Computed values

According to DFT (r2SCAN), YbNi2Ge2 (No. 139) (remark: doubtful) has a D(E) averaged from about 0.2 eV below to about 0.2 eV above EF of 1.416 states/eV per atom.

According to r2SCAN+rVV10, the (110) surface of Ru2PtNiAl4 (P4/mmm) (4.3 Å film) (remark: doubtful) has a D(E) averaged from about 0.2 eV below to about 0.2 eV above EF of 0.725 states/eV per atom.

According to hybrid DFT (HSE06), a (11-20) film of ScAuIn (about 9 Å thick) has a D(E) averaged from about 0.2 eV below to about 0.2 eV above EF of 0.614 states/eV per atom.

According to DFT (r2SCAN), the (10-11) surface plane of yttrium hypocarbide electride (slab thickness = 6.1 Å) has a D(E) averaged from about 0.2 eV below to about 0.2 eV above EF of 1.226 states/eV per atom.

According to hybrid DFT (HSE06), the (100) surface of LaTeSe2O (P4/nmm) (8.2 Å film) has a D(E) averaged from about 0.2 eV below to about 0.2 eV above EF of 0.260 states/eV per atom.

At the r2SCAN+SOC level, the (10-10) surface plane of Hf3Rh2PdAl3 (No. 189) (slab thickness = 18.5 Å) shows a D(E) averaged from about 0.2 eV below to about 0.2 eV above EF of 0.588 states/eV per atom.

According to rVV10, tetragonal Heusler Rh2CoSb has a D(E) averaged from about 0.2 eV below to about 0.2 eV above EF of 0.409 states/eV per atom, a Fermi-surface average of vF of 4.683 10⁵ m/s, a spin polarisation near the Fermi level of -3.32 % and a maximum local spin moment of 1.603 μB. As measured, Rh2CoSb (I4/mmm) has an ordered moment of 2.24 μB (tetragonal D022 Heusler, single crystal, for Co, 10 K, single-crystal neutron diffraction).

At the hybrid DFT (HSE06) level, the (100) surface plane of W2RuNi (No. 139) (slab thickness = 7.6 Å) shows a D(E) averaged from about 0.2 eV below to about 0.2 eV above EF of 0.597 states/eV per atom.

At the hybrid DFT (HSE06) level, HfTiTaPd (No. 99) shows a D(E) averaged from about 0.2 eV below to about 0.2 eV above EF of 0.676 states/eV per atom and a Fermi-surface average of vF of 5.107 10⁵ m/s.

According to DFT (PBEsol), the (100) surface plane of BaAg4Sb2 (No. 136) (slab thickness = 8.5 Å) has a D(E) averaged from about 0.2 eV below to about 0.2 eV above EF of 0.248 states/eV per atom.

According to DFT (PBEsol), a thin film exposing the (10-10) face of ScZr2Zn6 (approximately 13 Å in thickness, {11-20}-oriented in the parent hexagonal frame, magnesium in place of the outermost zinc) has a D(E) averaged from about 0.2 eV below to about 0.2 eV above EF of 0.881 states/eV per atom.

According to TASK, TaFeTe2 (No. 156) has a D(E) averaged from about 0.2 eV below to about 0.2 eV above EF of 0.248 states/eV per atom, a Fermi-surface average of vF of 1.717 10⁵ m/s, a spin polarisation near the Fermi level of -98.65 % and a maximum local spin moment of 1.984 μB.

At the OFR2 level, the (111) surface plane of CuSn2 (No. 225) (slab thickness = 18.5 Å) shows a D(E) averaged from about 0.2 eV below to about 0.2 eV above EF of 0.452 states/eV per atom.

At the hybrid DFT (HSE06) level, the (110) surface plane of Gd2AgZn (No. 123) (slab thickness = 7.6 Å) shows a D(E) averaged from about 0.2 eV below to about 0.2 eV above EF of 0.698 states/eV per atom, a spin polarisation near the Fermi level of 17.21 % and a maximum local spin moment of 7.465 μB.

According to DFT (LDA), the (010) surface of La2FeCoCGe2 (Cm) (6.0 Å film) has a D(E) averaged from about 0.2 eV below to about 0.2 eV above EF of 0.873 states/eV per atom.

According to DFT (LDA), the (100) surface plane of ZrTiN (No. 31) (slab thickness = 7.9 Å) has a D(E) averaged from about 0.2 eV below to about 0.2 eV above EF of 0.881 states/eV per atom.